Computed values

- Ca2AgNpO6 [C2/m]: r2SCAN effective mass of electrons along the crystallographic c axis 2.1 m0, me* along b 2.8 m0
- AgF6Ir [#148]: r2SCAN magnitude of ms(Ir) with SOC 0.68 μB
- Ag3AuCa3 [#148]: r2SCAN ⟨V_Bader⟩(Ca) 14.7 Å^3, ⟨V_Bader⟩(Ag) 31.2 Å^3, ⟨V_Bader⟩(Au) 32.3 Å^3
- InMg2Pd5 [#55]: r2SCAN shortest Mg–Pd bond length 2.68 Å, shortest Pd–In bond length 2.69 Å
- AlMgRu [#107]: r2SCAN width of the hyperbolic region 0.00 eV, mean imaginary part of the interband dielectric function from 800 to 2500 nm 13
- LiVN2 [I-42d]: r2SCAN cell volume per atom 11.2 A^3/atom
- Ag2Te [#164]: r²SCAN+rVV10 G 9.7 GPa, E-modulus 26.9 GPa, Poisson ratio 0.39, ρ 8.07 g/cm³, bulk modulus 32.5 GPa, universal anisotropic index 17 [experiment: Ag2Te (hessite, P21/c): density 8.4 g/cm³; Ag2Te (monoclinic beta-Ag2Te, P21/c): bulk modulus 66.48 GPa (powder, 300 K, high-pressure XRD)]
- Hg [#166]: r2SCAN Fermi-level density of states 0.30 per eV per atom
- ordered FeSb1.5As0.5 [#6]: r2SCAN (remark: metallic, and in good metals electrons carry most of the heat) K/G 1.37, longitudinal speed of sound 4.51 km s⁻¹, transverse elastic wave velocity vt 2.74 km s⁻¹, average speed of sound 3.03 km s⁻¹, Debye temperature θD 333 K, minimal lattice thermal conductivity (k_min) 0.76 W/(m K)
- Tl4PbSe3 [I4/mcm]: HSE06 calculated band gap 0.07 eV [experiment: Tl4PbSe3 (tetragonal, P4/ncc): band gap 0.34 eV (single crystal, ellipsometry / UV-vis diffuse reflectance)]
- Cr2Cs2O7 [#15]: r²SCAN + spin-orbit coupling r²SCAN energy gap with spin-orbit interaction 3.15 eV
- IrYZn [#189]: r2SCAN unscreened plasma energy of the conduction electrons 3.68 eV, minimum Drude plasma frequency over polarization directions 3.56 eV, lowest bulk plasmon energy 14.03 eV, localized surface plasmon resonance quality factor −ε1/ε2 at 633 nm 0.12, solar absorptance of an opaque sample 39 %, T_vis of a 10 nm film 21 %
- Ba2GaSb2 [#72]: r²SCAN+rVV10 volume-specific absorption cross-section σ_abs/V of a small sphere in H₂O (400–700 nm) 11 μm²/μm³, volume-specific absorption cross-section σ_abs/V of a small sphere in H₂O (700–1350 nm) 5.5 μm²/μm³
- C8H11ClCoN3O5P [C2/m]: r²SCAN+rVV10 shifted to the HSE06 gap direct optical absorption onset E_onset at 1 μm⁻¹ 4.11 eV, calculated E_onset − Eg 0.44 eV, direct optical absorption onset E_onset at 10 μm⁻¹ 5.89 eV, direct optical absorption coefficient α at λ = 589 nm 0.00 per μm, ideal solar cell efficiency for a 0.5 μm thick absorber with direct absorption only 0.1 %
- Ag5BaGa2 [#71]: r2SCAN unscreened plasma energy of the conduction electrons 5.08 eV, minimum Drude plasma frequency over polarization directions 3.86 eV, lowest bulk plasmon energy 7.89 eV, localized surface plasmon resonance quality factor −ε1/ε2 at 633 nm 1.0, solar absorptance of an opaque sample 28 %, T_vis of a 10 nm film 36 %
- Hf2ZrSi2 [P4/mbm]: r2SCAN imaginary part of the interband dielectric function at 0.5 eV 57, imaginary part of the interband dielectric function at 0.75 eV 34, imaginary part of the interband dielectric function at 1 eV 26, imaginary part of the interband dielectric function at 1.25 eV 18, imaginary part of the interband dielectric function at 1.5 eV 19, imaginary part of the interband dielectric function at 2 eV 19